Computed values

Formula  Symmetry  System  Functional  Remark  Result  measured
trigonal Mg<sub>2</sub>Zn<sub>2</sub>S<sub>3</sub>Se  P3m1  (11-20) surface plane, film thickness 9.8 Å  PBE0@PBE  -  ionization energy 7.04 eV  -
orthorhombic ZrGe<sub>3</sub>O<sub>8</sub>  Pmmm  neutral vacancy on the Ge sublattice (site 3 of 3), 36-atom supercell  PBEsol  -  theoretical widest gap near the Fermi level 1.148 eV; theoretical gap between filled and empty levels 0.000 eV  -
rhombohedral NiO<sub>8</sub>ICl  R3  -  LDA  doubtful  mean electron effective mass 4.92 m_e  -
cubic Li<sub>2</sub>AgAl  F-43m  -  PBEsol  -  lattice constant a 6.245 Å; density 4.055 g/cm³; mean distance to the nearest neighbour 2.704 Å; shortest distance between two atoms 2.704 Å  a = 6.35 Å (diffraction)
rutile vanadium dioxide  -  (001) surface plane, film thickness 7.1 Å  WC  -  density of states within about 0.2 eV of the Fermi level 0.463 states/eV per atom; spin polarisation near the Fermi level 91.44 %; largest spin moment on one atom 0.724 μB  -
tetragonal Zr<sub>2</sub>TiN<sub>3</sub>  I4/mmm  (110) surface plane, film thickness 6.8 Å  r2SCAN  -  density of states within about 0.2 eV of the Fermi level 0.381 states/eV per atom  -
trigonal NbVC  P3m1  -  LDA  -  density of states within about 0.2 eV of the Fermi level 0.613 states/eV per atom  -
SrGaAl  -  (11-20) film, about 11 Å thick, with In for the outermost Al  PBE  -  theoretical band gap 0.00 eV  -
monoclinic ordered Hf<sub>0.6</sub>Ti<sub>0.4</sub>N  C2/m  -  PET-MAD-S 1.6 (machine-learned potential)  without LO-TO splitting  highest zone-center phonon frequency 569 cm-1  -
ScAlN2  P4/mmm  (110) surface, 8.6 Å film  PBEsol  -  mean distance to the nearest neighbour 2.065 Å; distance between the film's outermost nuclei 6.553 Å; shortest distance between two atoms 1.969 Å  -
orthorhombic Rb<sub>2</sub>Pd<sub>3</sub>Se<sub>4</sub>  Fddd  (010) surface plane, film thickness 8.3 Å  r2SCAN  -  work function 4.47 eV  -
rhombohedral ZnGePAs  R3m  (11-20) surface plane, film thickness 5.9 Å  PBEsol  -  theoretical band gap 0.00 eV  -
ThPt2Si2  P4/nmm  -  PBEsol  -  density of states within about 0.4 eV of the Fermi level 0.371 states/eV per atom  -
tetragonal ordered Ge<sub>2.5</sub>Si<sub>0.5</sub>N<sub>4</sub>  I-4  Sb incorporated on the Ge sublattice (site 2 of 2), site fraction 1/10  PBE  -  lattice constant a 6.912 Å; lattice constant c 6.929 Å; mean distance from the doped site to its 4 nearest neighbours 2.051 Å; change in volume per atom 3.748 %  -
tetragonal ordered Sc<sub>0.5</sub>In<sub>0.5</sub>N  I4<sub>1</sub>/amd  -  PET-MAD-S 1.6 (machine-learned potential)  -  lowest optical phonon at the zone centre (negative if imaginary) 149.9 cm⁻¹  -
cubic germanium nitride  I-43d  neutral vacancy on the N sublattice, 28-atom supercell, Ge-rich conditions  rev-vdW-DF2  doubtful: it includes the strain energy of another functional's geometry  formation energy 2.24 eV  -
monoclinic lithium niobate  C2/c  -  r2SCAN  -  lattice constant a 5.593 Å; lattice constant b 8.766 Å; lattice constant c 9.817 Å; density 4.088 g/cm³; mean distance to the nearest neighbour 1.937 Å; β of the conventional cell 93.41 °  LiNbO3 (trigonal 3m, R3c): density = 4.64 g/cm³ (single crystal)
Pd3B  Pnma  C substituting for B, 25% C  LDA  -  density of states within about 0.4 eV of the Fermi level 0.417 states/eV per atom  -
strontium  -  (311) slab, approximately 8 Å thick, with Pb on the outermost Sr sites  rSCAN  doubtful  work function 2.85 eV  -
orthorhombic HfTiN  Cmmm  -  PBEsol  -  lowest optical phonon at the zone centre (negative if imaginary) 55.64 cm⁻¹  -
trigonal CrHf<sub>2</sub>CN<sub>2</sub>  P3m1  neutral Cr-on-Hf antisite (next to 3 C and 3 N), 24-atom supercell, referenced to the pure elements  BLYP  doubtful: it includes the strain energy of another functional's geometry  formation energy 2.48 eV  -
SnGe2N4  Imma  -  vdW-DF-cx  doubtful: it includes the strain energy of another functional's geometry  formation energy -0.05 eV/atom  -
orthorhombic VTaO<sub>4</sub>  Cmmm  (100) surface plane, film thickness 9.9 Å  LDA  -  work function 4.54 eV  -
rhombohedral YHf<sub>2</sub>B<sub>6</sub>  R-3m  -  rev-vdW-DF2  -  theoretical band gap 0.00 eV  -